First-principles data

platinum gold aluminum phosphide Pt10AuAlP2 in Pmmm, #47, +2.25% (001) biaxial strain
functional: PBE
remark: doubtful
density of states within about 0.4 eV of the Fermi level: 0.438 states/eV per atom

L12 MnPt3
functional: PBEsol
magnetic moment: 1.05 μB/atom
experiment: net moment = 1.01 μB/atom (give or take 0.08, on a bulk sample)

GeSi3C4 in P3m1, -1.5% biaxial strain in the (0001) plane, other dimensions held
functional: PBEsol
static dielectric constant: 10.5

Pt6GeAl in P4/mmm, at 1.5 GPa
functional: MACE-MPA-0 (machine-learned potential)
volume: 15.2 Å³/atom

ordered Hf0.5Ti0.5O2 in Pmc21, #26
functional: r2SCAN
hole mass (harmonic mean over directions): 3.739 m_e

MgReSbBi in I4/mmm, #139, external pressure of 3 GPa
functional: PBEsol
volume: 21.4 Å³/atom

In3Ga2AsSb4 in R3m, #160
functional: MACE-MPA-0 (machine-learned potential)
volume: 32.5 Å³/atom

iron zinc carbide Fe2Zn2C in Cmcm, #63
functional: PBE
magnetic moment: 0.32 μB/atom

α-CsCl in Pm-3m, +1.5% biaxial strain in the (110) plane
functional: LDA
calculated smallest direct gap: 4.969 eV
experiment: unstrained CsCl (Pm-3m): band gap = 8.3 eV

ilmenite zinc metastannate
functional: PBEsol
formation energy: -1.58 eV/atom

fcc Ca in Fm-3m, -2% uniaxial strain along [001]
functional: MEAM (force field)
volume: 43.3 Å³/atom
experiment: unstrained Ca (Fm-3m): volume = 43.34 Å³/atom (diffraction)

SnSi5C6 in C2, at 20 GPa
functional: PBEsol
electron effective mass: 0.29 m_e

ZrSi7C5Ge3 in Pm, #6
functional: PET-OMat-S (machine-learned potential)
shear modulus (Hill average): 80.74 GPa
Young's modulus (Hill average): 199.3 GPa

Mg2Cu2SiGeO8 in Imm2, +3.6% biaxial strain in the (100) plane
functional: PBEsol
magnetic moment: 0.14 μB/atom

ordered Hg0.5Zn0.5O in P3m1, #156
functional: MACE-MPA-0 (machine-learned potential)
volume: 15.1 Å³/atom

cesium vanadium fluoride CsV2F7 in C2/c, #15
functional: PBE+U
formation energy: -3.23 eV/atom

Sc2AgGeN4 in P-6m2, #187, shear strain of +2.25% between the [0001] and [11-20] directions
functional: revPBE
remark: doubtful
density of states within about 0.2 eV of the Fermi level: 0.190 states/eV per atom

platinum cobalt silicide PtCoSi2 in Pmn21, #31
functional: PBEsol
volume: 13.3 Å³/atom

sodium scandium iron oxide NaSc2FeO6 in R-3, #148
functional: PBE0
largest spin moment on one atom: 2.686 μB

Bi2Te3, sheet
functional: LDA
electron affinity: 4.57 eV

niobium vanadium carbide Nb4V2C3 in C2/m, #12
functional: PBE
formation energy: -0.49 eV/atom

Si2Mo2CN in Cmmm, #65
functional: PW91
remark: doubtful: it includes the strain energy of another functional's geometry
formation energy: 0.47 eV/atom

Ga2NP in P3m1, #156
functional: PW91
remark: doubtful: it includes the strain energy of another functional's geometry
formation energy: -0.27 eV/atom

tantalum tungsten oxide TaWO4 in Pmn21, #31
functional: r2SCAN
remark: doubtful: it includes the strain energy of another functional's geometry
formation energy: -2.38 eV/atom

ordered PtGe0.125Si0.875 in Cm, #8
functional: PBE
mean distance from the Pt site to its 10 nearest neighbours: 2.708 Å

Na4TeO5 in P-1, #2
functional: PBE
longest distance from O to its first shell of neighbours: 2.114 Å

MgCdZn2O4 in Pm
functional: optB88-vdW
electron effective mass: 0.18 m_e

ordered Ge0.875Sn0.125 in P3m1, #156, (0001) plane strained biaxially by +3%, remaining dimensions unchanged
functional: PBE
mean distance to the nearest neighbour: 2.549 Å
shortest distance from Sn to its first shell of neighbours: 2.658 Å
longest distance from Sn to its first shell of neighbours: 2.724 Å

Hf8Al4CN3 in P-3m1, #164, +3% (0001) biaxial strain
functional: SevenNet-l3i5 (machine-learned potential)
volume: 16.9 Å³/atom

Ru8CuAl7 in I4/mmm, +0.5% biaxial strain in the (001) plane
functional: r2SCAN
density of states within about 0.4 eV of the Fermi level: 0.800 states/eV per atom
energy relative to the unstrained cell: 0.726 meV/atom
mean in-plane stress, positive in tension: 1.719 GPa

ordered Ge0.75Si0.25 in R-3m, #166, +0.5% (0001) biaxial strain
functional: PBE
energy relative to the unstrained cell: 0.629 meV/atom
mean in-plane stress, positive in tension: 0.840 GPa

thallium aluminum arsenide TlAlAs2 in P4/mmm, #123, external pressure of 1.5 GPa
functional: PBEsol
remark: doubtful
density of states within about 0.2 eV of the Fermi level: 0.377 states/eV per atom